Computed values

- Zr3S2Se2Te2 (space group C2/m): r2SCAN+D3(BJ)-ATM volume 27.3 Å³ per atom
- wurtzite CdSe (space group P63mc): PET-OMAD-S (machine-learned potential) volume 28.2 Å³ per atom [measured: volume 28.05 Å³/atom (diffraction)]
- BiScO3 (bismuth scandate) (space group R3c): MS1 volume 14.0 Å³ per atom [measured: BiScO3 (C2): volume 13.73 Å³/atom (diffraction)]
- atokite (Pd3Sn): PET-MAD-S 1.6 (machine-learned potential) volume 16.1 Å³ per atom [measured: volume 15.61 Å³/atom (diffraction)]